With RPBE, we obtain for hexagonal tin dioxide (SnO2) (P6_222, No. 180) a volume of 24 Å³/atom. Experimentally, SnO2 (P42/mnm) has a volume of 11.92 Å³/atom (diffraction).